[SOGGA] Ni4CuAgAl6 (C2/m): density of states within about 0.4 eV of the Fermi energy = 0.291 states/eV per atom
[PET-OMAD-S+D3(BJ) (machine-learned potential)] CdI2-type SiS2 (P-3m1), +0.75% uniaxial strain along [11-20] (remark: without LO-TO splitting): highest optical phonon frequency at Γ = 575 cm-1; vs measured: unstrained SiS2 (bulk chain structure of edge-sharing tetrahedra, Ibam): highest zone-centre phonon = 630 cm⁻¹ (Raman)